CuYSe2 (C2/m, No. 12)
functional: hybrid DFT (HSE06)
calculated bandgap: 1.97 eV

Cr2F5 (C2/c)
functional: GW (G0W0 from r2SCAN)
calculated bandgap: 3.24 eV

CdAs2O6 (P-31m, No. 162)
functional: hybrid DFT (HSE06)
calculated bandgap: 4.20 eV

SrPt5P2 (Immm)
functional: DFT (r2SCAN)
calculated bandgap: 0.00 eV

InMgRbP2 (C2/m, No. 12)
functional: r2SCAN+rVV10
calculated bandgap: 1.39 eV

CrAl2Ac3O9 (P-3m1, No. 164)
functional: hybrid DFT (HSE06)
calculated bandgap: 4.84 eV

SrZnC2O6 (R-3, No. 148)
functional: hybrid DFT (HSE06)
calculated bandgap: 6.10 eV

C8H8Cl2CuNO2 (P-1, No. 2)
functional: hybrid DFT (HSE06)
calculated bandgap: 2.88 eV

delafossite CuGaO2 (R-3m)
functional: hybrid DFT (HSE06)
calculated bandgap: 2.45 eV
experiment: band gap 2.55 eV (powder, optical absorption)

In2MgBa8 (Immm, No. 71)
functional: DFT (r2SCAN)
calculated bandgap: 0.00 eV

AlIn2Au5 (Cm, No. 8)
functional: hybrid DFT (HSE06)
calculated bandgap: 0.00 eV

HgPb2F6 (Immm, No. 71)
functional: DFT (r2SCAN)
calculated bandgap: 3.18 eV

Ir2AlBa5O11 (Pnma, No. 62)
functional: DFT (r2SCAN)
calculated bandgap: 0.20 eV

AlPtYb (Pnma, No. 62)
functional: DFT (r2SCAN)
calculated bandgap: 0.00 eV

VRb2F5 (P4/mmm, No. 123)
functional: r2SCAN+U
calculated bandgap: 2.03 eV

Re2Sb4O13 (P-1, No. 2)
functional: hybrid DFT (HSE06)
calculated bandgap: 3.69 eV

CsSbBr6 (C2/m, No. 12)
functional: hybrid DFT (HSE06)
calculated bandgap: 1.57 eV

WYSrKO6 (F-43m, No. 216)
functional: hybrid DFT (HSE06)
calculated bandgap: 3.97 eV

Li2SiSeS2 (Cmc21)
functional: hybrid DFT (HSE06)
calculated bandgap: 3.96 eV

InTlLiF6 (P312, No. 149)
functional: hybrid DFT (HSE06)
calculated bandgap: 0.97 eV

LaBa5 (P2/m, No. 10)
functional: DFT (r2SCAN)
calculated bandgap: 0.00 eV

CrYCl6 (C2, No. 5)
functional: hybrid DFT (HSE06)
calculated bandgap: 4.03 eV

PuCs2I5Cl (I4mm, No. 107)
functional: hybrid DFT (HSE06)
calculated bandgap: 1.31 eV

K2MnCl4F2 (C2/m)
functional: hybrid DFT (HSE06)
calculated bandgap: 2.26 eV

CdPb2O2ICl (Cm, No. 8)
functional: r2SCAN+rVV10
calculated bandgap: 2.43 eV

BiYS (P4/nmm, No. 129)
functional: hybrid DFT (HSE06)
calculated bandgap: 0.00 eV

IrTe6Cl3 (R-3c, No. 167)
functional: hybrid DFT (HSE06)
calculated bandgap: 1.68 eV

Rb2PtC4N4 (Imma, No. 74)
functional: hybrid DFT (HSE06)
calculated bandgap: 3.48 eV

CdTiP2O8 (C2/m, No. 12)
functional: hybrid DFT (HSE06)
calculated bandgap: 3.90 eV

YCsGeS4 (P21/m, No. 11)
functional: hybrid DFT (HSE06)
calculated bandgap: 3.17 eV

C6H3N3O2S (P21/c, No. 14)
functional: hybrid DFT (HSE06)
calculated bandgap: 3.03 eV

YCsTeSe (R3m, No. 160)
functional: hybrid DFT (HSE06)
calculated bandgap: 2.20 eV